Simulation summary

We ran PBEsol on ordered Al0.5In0.5N (Pmc2_1, no. 26) (remark: without LO-TO splitting) and found that its highest optical phonon frequency at Γ is 708 1/cm.

When In4Al3As2Sb5 (R3m, no. 160) is calculated with vdW-DF, the calculated electronic band gap is 0.00 eV.

We ran r2SCAN on Pb6CdSTe6 (R3m) (-1.5% biaxial strain in the (0001) plane) and found that its total energy per atom referenced to zero strain is 3.119 meV atom⁻¹ and its mean in-plane stress σ∥ (positive = tensile) is -1.037 GPa.

When Sc3Pd2Al3Si (P-62m, no. 189) is calculated with PET-OMAD-S (machine-learned potential), the volume is 17.2 Å³/atom.

When MnZn3O4 (P-43m, no. 215) is calculated with PET-OMat-S (machine-learned potential), the volume is 12.8 Å³/atom.

We ran r2SCAN on Rb2PdBr4 (I4/mmm, no. 139) (remark: without LO-TO splitting) and found that its highest optical phonon frequency at Γ is 242 1/cm.

When ZrRu2Si (Fm-3m, no. 225) (at 1.5 gigapascals) is calculated with PET-MAD-S 1.6 (machine-learned potential), the volume is 14.5 Å³/atom.

When BaCa3O4 (Cmmm) is calculated with r2SCAN, the formation energy per atom is -3.03 eV atom⁻¹.

As measured, In (I4/mmm) has a volume of 26.02 Å³/atom (diffraction). When hcp In (P6_3/mmc, no. 194) is calculated with HSE06, the volume is 26.9 Å³/atom.

When CaMg2S3 (P-3m1) is calculated with mBJ, the directional harmonic mean hole mass ⟨1/mh*⟩⁻¹ is 0.661 m₀.

When double perovskite Ba2LuBiO6 is calculated with SCAN (remark: doubtful: it includes the strain energy of another functional's geometry), the formation energy per atom is -2.69 eV atom⁻¹.

We ran HSE06 on TiCu2Al (Fm-3m, no. 225) and found that its formation energy per atom is -0.30 eV atom⁻¹.

When YSc3O8 (Cm) (+0.8% biaxial strain in the (010) plane) is calculated with r2SCAN, the total energy per atom referenced to zero strain is 1.204 meV atom⁻¹ and the mean in-plane stress σ∥ (positive = tensile) is 2.176 GPa.

When Sc6Ga2O (Fm-3m) (on the lattice of Sc6Al2O) is calculated with PBEsol, the dimensionless electron–phonon coupling λel-ph is 0.427 and the mean free path of electrons at room temperature is 3.198 nm.

We ran r2SCAN+D3(BJ) on Y4Se3SCl4 (Fmm2) (+2.25% shear strain between [100] and [001]) and found that its total energy per atom referenced to zero strain is 0.319 meV atom⁻¹ and its τ is 0.167 GPa.

We ran r2SCAN on ordered Cs0.5Rb0.5H2N (Pm, no. 6) (remark: without LO-TO splitting) and found that its highest optical phonon frequency at Γ is 3441 1/cm.

We ran PBEsol on Ni6GeSi2 (P-6, no. 174) and found that its K0 is 207 GPa.

When Sr2In2Si2PN5 (P1) is calculated with MACE-MPA-0+D3(BJ) (machine-learned potential), the G_Hill is 36.93 GPa, the modulus of elasticity (Hill average) is 97.35 GPa, the Poisson's ratio from the Hill-averaged bulk and shear moduli is 0.318, the longitudinal wave speed cL in a polycrystal is 5.301 km s⁻¹, the transverse elastic wave velocity in the polycrystal is 2.739 km s⁻¹ and the Debye temperature ΘD from the average sound velocity is 363.9 K.

We ran PBEsol on TiMoGeC3 (P3m1, no. 156) (biaxially strained by +0.8% in the (0001) plane) and found that its lowest zone-centre optic mode frequency (negative when imaginary) is 61.12 1/cm.

When BaGeAs2O8 (C2/m) is calculated with N12-SX, the calculated electronic band gap is 5.30 eV.

When Nb5Mo3 (P4/mmm) (at 1.5 GPa) is calculated with r2SCAN, the relative volume change is -0.699 %.

When YMg2SbO6 (R3, no. 146) is calculated with PBEsol (remark: doubtful), the directional harmonic mean hole mass ⟨1/mh*⟩⁻¹ is 3.319 m₀.

When BaMg2P2 (P-3m1) is calculated with PET-OMat-S (machine-learned potential), the volume is 25.5 Å³/atom.

We ran LDA on Pb4CdSTe4 (R-3m, no. 166) (at 8 gigapascals) and found that its lowest zone-centre optic mode frequency (negative when imaginary) is 43.67 1/cm.

We ran r2SCAN on Mg4LiAg2 (R-3m) and found that its formation energy per atom is -0.13 eV atom⁻¹.

When Ga2Se3 (phase not stated) is measured, the band gap is 1.9 eV. We ran r2SCAN on Ga2Se3 (C2/m, no. 12) and found that its calculated electronic band gap is 1.59 eV.

When ZrVMo (P3m1, no. 156) is calculated with HSE06, the K0 is 166 GPa.

In experiments on Cu2SiS3 (low-temperature form, Cc), a = 5.29, c = 10.156 Å (298 K, on the paper's own axes). In experiments on unstrained Cu2SiS3 (monoclinic, Cc), the density is 3.924 g/cm³ (from X-ray cell). We ran r2SCAN on monoclinic Cu2SiS3 ([001] axis strained uniaxially by +2.4%) and found that its unit-cell parameter a is 6.317 angstrom, its unit-cell parameter b is 11.01 angstrom, its lattice parameter c is 6.440 angstrom, its crystallographic density Dx is 3.954 g/cm3, its mean nearest-neighbour (NN) spacing is 2.181 angstrom and its shortest S nearest-neighbour distance is 2.100 angstrom.

When ordered Cd0.5Zn0.5Te (Pmm2, no. 25) (biaxially strained by +1% in the (001) plane) is calculated with bond-order (force field), the lowest zone-centre optic mode frequency (negative when imaginary) is 35.89 1/cm.

We ran MACE-MPA-0 (machine-learned potential) on Ti6Al2C (Fm-3m) and found that its formation energy per atom is -0.46 eV atom⁻¹.

When L12 Pt3Ag (uniaxial strain ∥ [001]: +1.6%, transverse dimensions constant) is calculated with LDA (remark: doubtful), the D(E) averaged from about 0.2 eV below to about 0.2 eV above EF is 0.905 states/eV per atom.

When LaHCl2 (P6_3/mmc, no. 194) is calculated with r2SCAN+D3(BJ), the calculated electronic band gap is 4.64 eV.